Cu3AuMg2 (R-3m), (0001) in-plane biaxial strain of -0.75% / EAM (force field) / average volume per atom: 16 A^3/atom
Li3V3S5Se (Cm), -0.75% biaxial strain in the (001) plane / DFT-PBEsol / average volume per atom: 15 A^3/atom
Ba2ZrNbO6 (P4/mmm), -3% uniaxial strain along [001] / DFT-PBE / average volume per atom: 14 A^3/atom
Pd2BaPAs (P4/mmm) / DFT-PBE / average volume per atom: 22 A^3/atom
PbSnO2 (P4mm) / SevenNet-l3i5+D3(BJ) (machine-learned potential) / average volume per atom: 19 A^3/atom
ZnCu4 (P-6m2) / PET-OMAD-S (machine-learned potential) / average volume per atom: 12 A^3/atom
tetragonal WO3 (P4/nmm) / DFT-PBE / average volume per atom: 14 A^3/atom; vs expt.: volume = 13.83 Å³/atom (diffraction)
scrutinyite-type SnO2 / rigid-ion Morse (force field) / average volume per atom: 12 A^3/atom; vs expt.: SnO2 (P42/mnm): volume = 11.97 Å³/atom (diffraction)
cubic InN / GFN1-xTB (tight binding) / average volume per atom: 17 A^3/atom; vs expt.: InN (P63mc): volume = 15.39 Å³/atom (diffraction)
KAl2Ga (F-43m) / DFT-r2SCAN / average volume per atom: 22 A^3/atom
SnGe (P6_3mc), ε_[0001] = -2.4%, uniaxial / PW91 / average volume per atom: 29 A^3/atom
Zn2Hg2S3Se (P3m1) / DFT-PBE / average volume per atom: 25 A^3/atom
galena (PbS) / DFT-PBE / average volume per atom: 27 A^3/atom; vs expt.: volume = 26.06 Å³/atom (250 K, diffraction)
VTiMo2O8 (Pmmm) / DFT-r2SCAN (remark: doubtful: the cell isn't fully relaxed) / average volume per atom: 11 A^3/atom
Mn3V3C (Fd-3m) / DFT-PBE / average volume per atom: 11 A^3/atom
NbTiN2 (P4/mmm) / DFT-r2SCAN / average volume per atom: 10 A^3/atom
WSeS (P-6m2) / PET-MAD-S 1.6+D3(BJ) (machine-learned potential) / average volume per atom: 19 A^3/atom
SnTiCs4I12 (R-3m) / MACE-MPA-0 (machine-learned potential) / average volume per atom: 48 A^3/atom
SnZrO4 (P-4m2) / DFT-PBE / average volume per atom: 12 A^3/atom
GaAlPAs (C2) / PET-OMat-S (machine-learned potential) / average volume per atom: 22 A^3/atom
corundum V2O3 (R-3c) / PET-OMat-S (machine-learned potential) (remark: doubtful: it relaxed to a cell whose proportions differ from the given one's by over 8%) / average volume per atom: 11 A^3/atom; vs expt.: volume = 9.91 Å³/atom (diffraction)
TaWCN (P3m1) / PET-OMAD-S (machine-learned potential) / average volume per atom: 13 A^3/atom
WCr (Cmmm) / PET-OMat-S (machine-learned potential) / average volume per atom: 14 A^3/atom
Al2InBN4 (P3m1) / rev-vdW-DF2 / average volume per atom: 14 A^3/atom
VAlSe3 (R32) / PBEsol+U / average volume per atom: 20 A^3/atom
SiC (Pmm2), (100) in-plane biaxial strain of +1.5% / SevenNet-0 (machine-learned potential) (remark: doubtful: it relaxed to a cell whose proportions differ from the given one's by over 8%) / average volume per atom: 11 A^3/atom; vs expt.: unstrained SiC (R3m): volume = 10.33 Å³/atom (diffraction)
HT-clinoenstatite MgSiO3, (001) in-plane biaxial strain of -0.75% / PET-OMat-S (machine-learned potential) / average volume per atom: 11 A^3/atom; vs expt.: unstrained MgSiO3 (Pbca): volume = 10.39 Å³/atom (diffraction)
ZnSe (P6422) / DFT-PBE / average volume per atom: 21 A^3/atom; vs expt.: ZnSe (F-43m): volume = 22.55 Å³/atom (diffraction)
BaAl2ZrO6 (I-42m) / rigid-ion Morse (force field) / average volume per atom: 11 A^3/atom
AlRhLi2O4 (P-3m1) / optB86b-vdW / average volume per atom: 11 A^3/atom
Mn4N (Pm-3m) / AM05 / average volume per atom: 10 A^3/atom; vs expt.: volume = 11.57 Å³/atom (diffraction)
NiCo3Si8 (I4/mmm), ε_[110] = +0.75%, uniaxial / PET-OMat-S (machine-learned potential) / average volume per atom: 13 A^3/atom